Within PBEsol, BiNiO3 (No. 99) (at 6 gigapascals) is found to have a calculated band gap of 0.00 eV. Measurements on BiNiO3 (triclinic distorted perovskite, P-1) at ambient pressure find a band gap of 1.1 eV (powder, soft X-ray emission and absorption).
Within LAK, HfTa2TiO8 (No. 6) (at 8 gigapascals) is found to have a net magnetic moment μ of 0.08 Bohr magnetons per atom.
Within PBEsol, Ag2AuCl3 (No. 164) is found to have a cell parameter a of 3.911 Å, a cell parameter along the c axis of 9.151 Å, a density of 7.109 g cm⁻³ and a ⟨dNN⟩ of 2.723 Å.
YGaN2 (No. 166) (cell parameters taken from YInN2) was studied in PBE, where its lowest optical-branch frequency at the BZ center (negative for an imaginary mode) equals -88.45 cm-1.
W2Sn2Se3Te5 (No. 156) was studied in BLYP, where its mean density of states in a window of roughly ±0.4 eV centred on EF equals 0.390 states/eV per atom.
A sheet of SbNbC2 (-2.4% uniaxial strain in its plane, at right angles to a shortest lattice vector) was studied in GLLB-SC, where its mh* (harmonic average over directions) equals 0.653 mₑ.
AuCuSn2 (No. 164) (biaxial ε∥ = +1.6%, (0001) plane) was studied in PBE, where its mean density of states in a window of roughly ±0.2 eV centred on EF equals 0.348 states/eV per atom, its mean magnitude of the group velocity on the Fermi surface equals 10.89 10⁵ m/s, its energy relative to the unstrained structure equals 4.352 meV per atom and its ⟨σ∥⟩ (tension positive) equals 2.070 GPa.
MgZn2N2 (P-3m1) was studied in PW91, where its stiffness matrix element C11 equals 235.3 GPa.
Within PET-MAD-S 1.6 (machine-learned potential), Cd3ZnSeTe3 (No. 160) is found to have a lowest optical-branch frequency at the BZ center (negative for an imaginary mode) of 19.48 cm-1.
Within PBE, Ga5AlAs6 (No. 21) is found to have a density of 4.815 g cm⁻³, a ⟨dNN⟩ of 2.485 Å, a cell parameter a of 5.745 Å, a lattice parameter b of 17.24 Å, a cell parameter along the c axis of 5.746 Å and an average nearest-neighbor distance at the 4-coordinate As site of 2.488 Å.
Within PBE, CoRuAl2 (No. 123) ([001] axis strained uniaxially by -3%) is found to have an average volume per atom of 12.5 Å3/atom.
Within r²SCAN, La4LuSc3O12 (P-1) (+1% uniaxial strain along [001]) is found to have an average volume per atom of 13.8 Å3/atom.
Within PBE, B2 CoTi (Pm-3m) is found to have a density of 6.696 g cm⁻³, a ⟨dNN⟩ of 2.582 Å, a cell parameter a of 2.981 Å and an average nearest-neighbor distance at the 8-coordinate Ti site of 2.582 Å. Experiment gives it a = 2.991 Å.
Within rSCAN, BaCaNb2O6 (P4/mmm) is found to have a mean density of states in a window of roughly ±0.2 eV centred on EF of 0.253 states/eV per atom.
SrGa2 (No. 191) ([1-100] axis strained uniaxially by -4.5%) was studied in PET-MAD-S 1.6 (machine-learned potential) (remark: without LO-TO splitting), where its highest phonon wavenumber at q = 0 (without LO–TO splitting) equals 255 cm-1.
BaSnCO (No. 156) was studied in SCAN, where its calculated lowest direct band-gap energy E_dir equals 0.552 eV.
Within LDA, HfZrV2Si4 (No. 6) (cell parameters taken from HfZrTi2Si4) is found to have a ⟨dNN⟩ of 2.504 Å and an average nearest-neighbor distance at the 7-coordinate V site of 2.560 Å.
Within PBE, RuFe2Ni (No. 123) (at 15 gigapascals) is found to have a mean density of states in a window of roughly ±0.2 eV centred on EF of 1.141 states/eV per atom, a spin polarization near the Fermi level of -10.17 % and a highest spin moment of any atom of 2.202 μ_B.
Within PET-MAD-S 1.6 (machine-learned potential), ScBiO3 (No. 9) (biaxial ε∥ = -2.4%, (100) plane) is found to have an average volume per atom of 13.3 Å3/atom. As measured, unstrained ScBiO3 (C2) has a volume of 13.73 Å³/atom (diffraction).
Within revPBE, an ultrathin sheet of CuCoSeTe (cell parameters taken from FeCoSeTe) is found to have a mean density of states in a window of roughly ±0.2 eV centred on EF of 0.856 states/eV per atom, a spin polarization near the Fermi level of -44.68 % and a highest spin moment of any atom of 1.711 μ_B.
Within MACE-MPA-0 (machine-learned potential), GeSi2C2Sn (No. 44) (uniaxially strained by +1% along [010], zero transverse strain) is found to have an energy relative to the unstrained structure of 0.553 meV per atom and a σ (uniaxial, tension positive) of 1.165 GPa.
Within r²SCAN, TiSiGe (No. 62) is found to have a mean density of states in a window of roughly ±0.4 eV centred on EF of 0.514 states/eV per atom.
Within SevenNet-0 (machine-learned potential), Sc2AgGeN4 (P-6m2) (+1.5% shear strain between [0001] and [11-20]) is found to have an energy relative to the unstrained structure of 0.488 meV per atom and a shear stress of 0.781 GPa.
ordered Hf0.5Ti0.5N (No. 123) was studied in PBEsol (remark: without LO-TO splitting), where its highest phonon wavenumber at q = 0 (without LO–TO splitting) equals 575 cm-1.